r2SCAN run on LiLu2Pt (Fm-3m, No. 225), (110) slab, 4.8 Å thick layer finished: work function = 3.4 eV
r2SCAN run on In2GaAsSb2 (Imm2), (010) surface, 8.6 Å film finished: mean distance to the nearest neighbour = 2.787 Å, distance between the film's outermost nuclei = 6.100 Å, shortest distance between two atoms = 2.624 Å
MACE-MPA-0 (machine-learned potential) run on orthorhombic tridymite (silicon dioxide) (C222_1, No. 20) finished: volume = 16 Å³/atom; vs observed: volume 15.08 Å³/atom (diffraction)
LDA run on SnCrTe3, sheet finished: computed band gap = 0.0 eV
rev-vdW-DF2 run on HfZrS4 (P-3m1), As substituting for S (next to 3 Zr), 1 in 16 finished: lattice constant a = 3.630 Å, lattice constant c = 11.58 Å, mean distance from the doped site to its 3 nearest neighbours = 2.707 Å, change in volume per atom = -0.605 %
r2SCAN+SOC run on TiPt3Si4 (Pm, No. 6), Ga_Si (site 2 of 4), on 1 of 16 sublattice sites (remark: doubtful: it includes the strain energy of another functional's geometry) finished: substitution energy = -0.1 eV
MACE-MPA-0 (machine-learned potential) run on Y2O3 (R-3c), (0001) surface, 5.1 Å film finished: surface energy = 1.3 J/m2; vs observed: Y2O3 (cubic, Ia-3): mean surface energy 1.66 J/m² (surface enthalpy)
HSE06+D3(BJ) run on chalcopyrite copper gallium selenide (I-42d, No. 122), (110) slab, 3.9 Å thick layer finished: computed band gap = 2.9 eV; vs observed: bulk CuGaSe2 (chalcopyrite, I-42d): band gap 1.7 eV (298 K)